Simulation summary

crystal	symmetry	case	theory	result	experiment
ordered Cd$_{0.5}$Zn$_{0.5}$Te	P3m1, trigonal	-	DFT-PBE	m$_{h}$* (harmonic average over directions) 0.205 m_0	-
CoGa$_{3}$	P4$_{2}$/mnm, tetragonal	-	DFT-PBE	cell volume per atom 16.0 Å3/atom	volume 15.60 Å³/atom (diffraction)
MoO$_{3}$	Ama2, orthorhombic	at the lattice parameters of CrO$_{3}$	DFT-PBE	m$_{h}$* (harmonic average over directions) 2.043 m_0	-
CdMgTe$_{3}$Zn	P3m1, trigonal	-	DFT-PBEsol	m$_{h}$* (harmonic average over directions) 0.232 m_0	-